Computed values

formula & symmetry & case & functional & remark & highest Γ-point phonon frequency [cm⁻¹] & expt. \\
\hline
TlBPAs & R3m & on the lattice of InBPAs & PBEsol & without LO-TO splitting & 730 & - \\
alpha-quartz silica & P3221 & - & revPBE & without LO-TO splitting & 1103 & highest zone-centre phonon = 1157 cm⁻¹ (1.5 K, infrared reflectivity fit) \\
ordered Sn0.1Si0.9 & I-4 & - & PBE & without LO-TO splitting & 488 & - \\
Co3Ir2Si10 & R-3m & - & PBEsol & without LO-TO splitting & 375 & - \\
InBPSb & R3m & at 1.5 GPa & PBEsol & without LO-TO splitting & 692 & - \\
scandium aluminate (ScAlO3) & R3c & - & PET-OMat-S (machine-learned potential) & without LO-TO splitting & 681 & - \\
TiNiAl2 & P3m1 & - & SevenNet-l3i5 (machine-learned potential) & without LO-TO splitting & 368 & - \\
zincblende cadmium selenide & F-43m & - & PBEsol+D3(BJ) & without LO-TO splitting & 187 & zone-centre TO phonon = 169 cm⁻¹ (zincblende, 300 K) \\
ordered Hf0.5Zr0.5 & P-6m2 & - & PET-OMat-S (machine-learned potential) & without LO-TO splitting & 117 & - \\
PtPdFe2 & Pmmm & - & PET-OMat-S (machine-learned potential) & without LO-TO splitting & 225 & - \\
D022 titanium trialuminide & I4/mmm & [110] axis strained uniaxially by -0.8% & PBE & without LO-TO splitting & 353 & - \\
CdHgZnTe3 & P3m1 & (0001) biaxial strain, ε = -3.6% & PBE & without LO-TO splitting & 169 & - \\
NaInSnO4 & Pmc21 & - & SevenNet-l3i5 (machine-learned potential) & without LO-TO splitting & 597 & - \\
cubic perovskite cesium lead fluoride & - & [001] axis strained uniaxially by +1% & CHGNet 0.3.0+D3(BJ) (machine-learned potential) & without LO-TO splitting & 167 & - \\
ZrPI & P3m1 & - & PET-MAD-S 1.6+D3(BJ) (machine-learned potential) & without LO-TO splitting & 306 & - \\
PbZnSSe & P3m1 & at the lattice parameters of CdZnSSe & PBE & without LO-TO splitting & 356 & - \\
anhydrite (CaSO4) & Cmcm & -1.5% biaxial strain in the (010) plane & PBEsol & without LO-TO splitting & 1113 & unstrained CaSO4 (Cmcm): highest zone-centre phonon = 1160 cm⁻¹ (Raman) \\
nickel gallate (NiGa2O4) & I4/mmm & - & PET-OMat-S (machine-learned potential) & without LO-TO splitting & 747 & - \\
AgAl3 & P4/mmm & (001) biaxial strain, ε = -3% & LDA & without LO-TO splitting & 315 & - \\
cubic perovskite CsCdF3 & Pm-3m & +1% biaxial strain in the (001) plane & r2SCAN & without LO-TO splitting & 402 & - \\
monoclinic indium monoselenide & C2/m & - & r2SCAN+D3(BJ) & without LO-TO splitting & 222 & InSe (gamma (layered), R3m): highest zone-centre phonon = 227 cm⁻¹ (Raman) \\
RuPdNiSi6 & Imm2 & - & PET-OMat-S (machine-learned potential) & without LO-TO splitting & 371 & - \\
HfTiB4 & P6/mmm & +3.6% uniaxial strain along [0001] & WC & without LO-TO splitting & 899 & - \\
CaPbPBr & Pmm2 & - & AM05 & without LO-TO splitting & 292 & - \\
In6AlP7 & I-4m2 & - & MACE-MPA-0 (machine-learned potential) & without LO-TO splitting & 384 & - \\
Au2PtSnO4 & P-3m1 & - & MACE-MPA-0 (machine-learned potential) & without LO-TO splitting & 493 & - \\
Heusler FeCo2Ge & Fm-3m & - & r2SCAN & without LO-TO splitting & 253 & - \\
ReSTe & P63mc & - & vdW-DF2 & doubtful: it relaxed to a cell whose proportions differ from the given one's by over 8%; without LO-TO splitting & 317 & - \\
ordered HfS0.5Se1.5 & P3m1 & (0001) biaxial strain, ε = -0.5% & PBE+D3(BJ) & without LO-TO splitting & 304 & - \\
strontium nitride bromide (Sr2NBr) & R-3m & - & PBE & without LO-TO splitting & 359 & - \\
CdHg3STe3 & Pmm2 & - & LDA & without LO-TO splitting & 247 & - \\
Al5P2As3 & R3m & - & SevenNet-0 (machine-learned potential) & without LO-TO splitting & 406 & - \\